Within PBEsol, Na2CoSiO4 [C2/m] is found to have a mean atomic volume of 9.6 Å³ per atom.
Within PBEsol, Cd$_{2}$ZnTe$_{3}$ [Cmc2$_{1}$, no. 36] is found to have a lattice parameter a of 4.468 Å, a cell parameter along the b axis of 23.34 Å, a lattice parameter c of 7.365 Å, a mass per unit volume of 5.820 g cm⁻³, a mean nearest-neighbour (NN) spacing of 2.692 Å and a smallest first-neighbour distance of zinc of 2.626 Å.
VNbSe$_{4}$ [Cmmm, no. 65] ((001)-plane biaxial strain: +2%) was studied in PBEsol, where its lattice parameter a equals 8.843 Å, its cell parameter along the b axis equals 8.908 Å, its lattice parameter c equals 3.307 Å, its mass per unit volume equals 5.860 g cm⁻³, its mean nearest-neighbour (NN) spacing equals 2.480 Å and its smallest first-neighbour distance of vanadium equals 2.428 Å.
TiRu2Al [Fm-3m] (on the lattice of TiNi2Al) was studied in r2SCAN, where its elastic stiffness c44 equals 134.2 GPa, its ν$_{H}$ equals 0.327, its aggregate compressional wave velocity V$_{P}$ equals 7.543 km s⁻¹, its transverse sound velocity v$_{t}$ of the polycrystalline aggregate equals 3.827 km s⁻¹ and its elastic Debye temperature θ$_{D}$ equals 550.3 K.
Experimentally, VN (B1, Fm-3m) has a bulk modulus of 268 GPa (film on MgO substrate). Within r2SCAN, rock-salt vanadium(III) nitride is found to have a bulk modulus K of 336 GPa.
Measurements on Li2AuSn (F-43m) find a = 6.438 Å (diffraction). Within PBEsol, Li$_{2}$AuSn [F$\bar{4}$3m, no. 216] is found to have a mass per unit volume of 8.208 g cm⁻³, a mean nearest-neighbour (NN) spacing of 2.787 Å, a lattice parameter a of 6.437 Å and an average distance from the Au site to its 8 nearest neighbors of 2.787 Å.
In experiments on unstrained CaH12O6Br2 (P321), the volume is 11.04 Å³/atom (diffraction). CaH$_{12}$O$_{6}$Br$_{2}$ [P321, no. 150] ([0001] axis strained uniaxially by +0.5%) was studied in vdW-DF-cx, where its mean atomic volume equals 10.2 Å³ per atom.
Within HSE06@PBE, MoSSe [P$\bar{3}$m1, no. 164] ((0001)-plane biaxial strain: -3%) is found to have a computed E$_{g}$ (direct) of 2.265 eV.